Simulation summary

(101) Ba2Rh surface in P42/mnm, #136, thickness t = 7.7 Å
functional: HSE06
remark: doubtful: it includes the strain energy of another functional's geometry
γ_surf: 0.39 J/m²

(010) MnZnF4 surface in P21/c, #14, thickness t = 9.6 Å
functional: r²SCAN
remark: not the ground state
highest spin moment of any atom: 4.624 μ_B

(110) Ba4Bi2S surface in C2/m, #12, thickness t = 8.9 Å
functional: WC
γ_surf: 0.41 J/m²

(100) BaCoO3 surface in Cmcm, #63, thickness t = 11.4 Å
functional: HSE06
electron affinity (EA): 3.92 eV

Ba2Zn4In3Sn in P-4m2
functional: r2SCAN+SOC
N(E) within ~0.4 eV of EF: 0.390 states/eV per atom

Ti2Cd in C2/m, #12
functional: PBEsol
N(E) within ~0.4 eV of EF: 0.760 states/eV per atom

NbW2Mo8 in C2/m, #12
functional: PBEsol
N(E) within ~0.4 eV of EF: 0.562 states/eV per atom

Rh5Ga2Ge in Pbam, #55, neutral Ge-on-Ga antisite defect, simulation box of 32 atoms
functional: r2SCAN+rVV10
N(E) within ~0.4 eV of EF: 0.511 states/eV per atom

In6GaAs3Sb4 in P1, #1, Te at the As position (next to 1 Ga and 3 In), 1 out of 6
functional: r²SCAN
length of lattice vector a: 4.514 Å
lattice parameter b: 9.995 Å
lattice parameter c: 11.00 Å
⟨dNN⟩ (dopant site, 4-fold coordination): 2.903 Å
ΔV/V (per-atom volumes): 2.555 %

TaO2 in P21/c
functional: HSE06
calculated bandgap energy: 1.01 eV
lab value: TaO2 (P42/mnm): band gap = 0.3 eV (film, spectroscopic ellipsometry)

Cs2Li2ZrSe4 in C222, As substituting for Se, 1 in 16
functional: PBEsol
ΔE_sub: 2.63 eV

Ti2Mo2S5Se3 in P3m1, #156, neutral missing S atom (site 4 of 5), simulation box of 36 atoms
functional: r2SCAN+D3(BJ)
average outward breathing displacement of the defect's nearest neighbours: 0.053 Å
greatest distance moved by any host atom: 0.159 Å

EuMgBi2 in Fmmm, #69
functional: PBEsol
calculated bandgap energy: 0.00 eV

PoGa2Se4 in I4/m, #87
functional: HSE06
me*: 0.26 m0

Cd4HgS4Se in Imm2
functional: HISS
me*: 0.15 m0

Ta4Nb4Mo, (110) film, about 14 Å thick (on the ordered crystal's own axes), with Ti for the outermost Nb
functional: HSE06
calculated bandgap energy: 0.00 eV

TaSi2C3 in Cmc21, #36
functional: PBEsol
N(E) within ~0.4 eV of EF: 0.264 states/eV per atom
isotropic shear modulus μ (Hill approximation): 101.6 GPa
aggregate Young's modulus Y (VRH): 263.6 GPa
VRH Poisson's ratio: 0.297
longitudinal acoustic velocity (polycrystalline average): 7.235 km s⁻¹
transverse sound velocity vt of the polycrystalline aggregate: 3.885 km s⁻¹

(11-20) KLiRhF6 surface in P312, #149, thickness t = 7.8 Å
functional: r²SCAN
highest spin moment of any atom: 0.611 μ_B

(110) Ag3TeSe4 surface in Pmn21, #31, thickness t = 11.0 Å
functional: PBEsol
γ_surf: 0.12 J/m²

(100) Ir2CoZn surface in I-4m2, #119, thickness t = 5.5 Å
functional: r²SCAN
N(E) within ~0.2 eV of EF: 0.780 states/eV per atom
spin polarisation near the Fermi level: -24.66 %
highest spin moment of any atom: 2.021 μ_B

CaZr2TeO8 in Cmmm, Cl substituting for O (next to 1 Ca, 1 Te and 1 Zr), 1 in 16
functional: HSE06
ΔE_sub: 3.21 eV

CuZn2P2O8 in P-1, #2
functional: LDA+U
highest spin moment of any atom: 0.677 μ_B

(110) TaNi5 surface in C2/m, #12, thickness t = 12.8 Å
functional: PBEsol
N(E) within ~0.2 eV of EF: 0.892 states/eV per atom

Ca2LaN2 in R-3m, #166, neutral missing La atom, simulation box of 35 atoms
functional: r2SCAN+D3(BJ)
remark: doubtful: the average over energy may be far from the value at the Fermi level itself, and can even change the other way
N(E) within ~0.4 eV of EF: 0.207 states/eV per atom

KSrRhH6 in F-43m, (110) surface, 10.8 Å film
functional: PBEsol
calculated bandgap energy: 2.76 eV

(010) Cu2NiO3 surface in Pmmn, #59, thickness t = 14.0 Å
functional: PBEsol
remark: not the ground state
N(E) within ~0.2 eV of EF: 0.634 states/eV per atom
spin polarisation near the Fermi level: -6.20 %
highest spin moment of any atom: 1.336 μ_B

(101) Y4Sc3 surface in I4/mmm, #139, thickness t = 3.4 Å
functional: vdW-DF
N(E) within ~0.2 eV of EF: 2.861 states/eV per atom

Mg5Ni3O8 in R-3m, neutral Mg vacancy (site 2 of 3), 32-atom cell
functional: LAK
remark: doubtful: the moment doesn't fit the electron count, so bands are partly filled on this k-mesh
calculated largest gap near EF: 2.370 eV
calculated occupied-unoccupied gap: 0.000 eV

inverse Heusler Mn2FeAl in F-43m, (110) surface, 6.0 Å film
functional: r²SCAN
N(E) within ~0.2 eV of EF: 0.736 states/eV per atom
spin polarisation near the Fermi level: -34.45 %
highest spin moment of any atom: 3.984 μ_B

(010) Rb2LiAs surface in Cmcm, #63, thickness t = 20.5 Å
functional: HSE06
remark: doubtful: the run may have ended in a false, metastable or unconverged electronic or spin state
electron affinity (EA): 1.87 eV

Zr2Ni4ZnAl in P-3m1, #164
functional: HSE06
N(E) within ~0.2 eV of EF: 0.555 states/eV per atom

La2AgSi3 in Fmmm, #69, neutral missing Si atom (site 1 of 2), simulation box of 24 atoms
functional: LDA
N(E) within ~0.4 eV of EF: 0.528 states/eV per atom